Calculated properties

[MACE-MPA-0 (machine-learned potential)] Sc-Cu-Au-In compound Sc6CuAuIn4 (space group I4/mmm), biaxially strained by +3% in the (001) plane: cell volume per atom = 22 Å³ per atom
[HSEsol] InGa2Al3Sb6 (space group P3m1), at 2 GPa: calculated VBM–CBM gap = 0.9 eV
[GGA-PBEsol] FrLiCdTeSe (space group C222_1): low-frequency dielectric constant = 11
[optB88-vdW] TaGaSeCl4 (space group C2) (remark: doubtful): electron band mass = 1.82 mₑ
[LDA] gray Se (remark: doubtful: it relaxed to a cell whose proportions differ from the given one's by over 8%): cell volume per atom = 23 Å³ per atom [measured: volume = 26.10 Å³/atom (diffraction)]
[r²SCAN+D3(BJ)] TeSe3O8 (space group Ama2), under uniaxial strain of -3% in the [010] direction, other dimensions fixed: mean nearest-neighbour distance = 1.719 angstrom, shortest Se–X distance (X in the first shell) = 1.638 angstrom, distance from Se to its farthest first-shell neighbor = 1.810 angstrom
[GGA-PBEsol] indium aluminum antimonide In3Al4Sb7 (space group R3m): frequency of the lowest Γ-point optical mode (negative values denote imaginary frequencies) = 22.95 cm⁻¹, average κL at 300 K = 11.00 W/m-K, phonon thermal conductivity κph in the plane normal to c at 300 K = 12.54 W/m-K, lattice thermal conductivity in the c direction at 300 K = 7.912 W/m-K, average κL at 300 K (isotopically pure) = 11.09 W/m-K
[GGA-PBEsol] cesium potassium magnesium arsenide CsKMg2As2 (space group P4mm): highest Γ-point phonon frequency of the simulation cell = 312.0 cm⁻¹
[HSE] GaAl3AsBi3 (space group P3m1): enthalpy of formation = -0.1 eV atom⁻¹
[r²SCAN] Ta-Au-Al compound Ta2AuAl (space group Cmm2), with the lattice vectors of Ta2AuZn: D(E) averaged from about 0.2 eV below to about 0.2 eV above EF = 0.463 states/eV per atom, mean magnitude of the group velocity on the Fermi surface = 4.317 10⁵ m/s, direction-averaged ωp = 4.324 eV, directionally averaged resistivity–mean free path product = 16.00 10⁻¹⁶ Ω m²
[r²SCAN] Ni-Sn compound NiSn2 (space group Fm-3m): cell volume per atom = 20 Å³ per atom
[HSE] Pt-Pd-Hg compound Pt2Pd2Hg (space group Immm): cell volume per atom = 16 Å³ per atom
[LDA] MgCdS2 (space group R3m), +1% uniaxial strain along [0001]: cell volume per atom = 23 Å³ per atom
[GGA-PBEsol] In4AsSb3 (space group Pmm2): frequency of the lowest Γ-point optical mode (negative values denote imaginary frequencies) = 35.66 cm⁻¹
[GGA-PBEsol] CdIn2SiO6 (space group R3) (remark: doubtful): direction-averaged hole mass mh (harmonic mean) = 2.099 mₑ
[r²SCAN] Ti-Zn-Sn compound Ti2Zn2Sn (space group Cmmm), with the lattice vectors of Sc2Zn2Sn: mean nearest-neighbour distance = 2.702 angstrom, ⟨dNN⟩ (Ti site, 13-fold coordination) = 3.076 angstrom
[GGA-PBEsol] Fe-Co-Ir compound Fe2CoIr6 (space group P-31m), biaxially strained by +4.5% in the (0001) plane: magnetic moment = 0.8 μB/atom
[r²SCAN] cadmium nickel silicide Cd2Ni3Si (space group R-3m) (remark: without LO-TO splitting): highest-frequency Γ mode without LO–TO splitting = 389 cm⁻¹
[mBJ] B4P2AsSb (space group P-4m2): calculated lowest direct bandgap = 1.402 eV
[r²SCAN-L] calcium cadmium phosphide CaCd2P2 (space group P-3m1): cell volume per atom = 22 Å³ per atom [measured: volume = 22.28 Å³/atom (diffraction)]
[r²SCAN+SOC] yttrium molybdenum carbide YMoC2 (space group P6_3/mmc): D(E) averaged from about 0.2 eV below to about 0.2 eV above EF = 0.413 states/eV per atom
[r²SCAN] Mg2La2Ag3AuIn2 (space group C2), with the lattice vectors of Mg2La2Ag3AuAl2: mean nearest-neighbour distance = 2.808 angstrom, ⟨dNN⟩ (In site, 8-fold coordination) = 2.902 angstrom
[GGA-PBEsol] RhCu2Ga (space group P4/mmm), +2% uniaxial strain along [110]: cell volume per atom = 13 Å³ per atom
[B1WC] titanium rhodium arsenide TiRhAs (space group F-43m): calculated VBM–CBM gap = 1.8 eV
[HSE06+BSE] monoclinic BaCO3 (space group P2_1/m), 4 GPa: binding energy of the lowest Q = 0 exciton = 2.211 eV, refractive index at λ = 589 nm from the Bethe–Salpeter equation = 1.828 [measured: BaCO3 (witherite, Pnma) at ambient pressure: refractive index = 1.6 (powder, pigment, direction-averaged)]
[LDA] Sn2GeSi (space group P-4m2) (remark: without LO-TO splitting): highest-frequency Γ mode without LO–TO splitting = 334 cm⁻¹
[r²SCAN+D3(BJ)+SOC] Y-Au-Zn compound Y4AuZn (space group P4/mmm): cell volume per atom = 26 Å³ per atom
[r²SCAN] titanium oxide Ti6O (space group P-31m), biaxially strained by -1% in the (11-20) plane: lattice parameter along the a axis = 5.077 angstrom, lattice constant c = 4.679 angstrom, density ρ = 4.777 g/cc, mean nearest-neighbour distance = 2.079 angstrom, shortest Ti–X distance (X in the first shell) = 2.074 angstrom, distance from Ti to its farthest first-shell neighbor = 2.093 angstrom [measured: unstrained Ti6O (P-31m): a = 5.13, c = 4.74 Å (diffraction)]
[LDA+SOC] HfMoSi2C4 (space group P3m1) (remark: doubtful: the average over energy may be far from the value at the Fermi level itself, and can even change the other way): D(E) averaged from about 0.2 eV below to about 0.2 eV above EF = 0.361 states/eV per atom
[r²SCAN] lithium lutetium ruthenium hydride LiLuRuH6 (space group F-43m): electron band mass = 0.65 mₑ
[MACE-MPA-0 (machine-learned potential)] In3GaGe4O14 (space group R-3m): cell volume per atom = 11 Å³ per atom
[QSGW] MgCd2WO6 (space group R3), on the lattice of MgZn2WO6: calculated lowest direct bandgap = 5.237 eV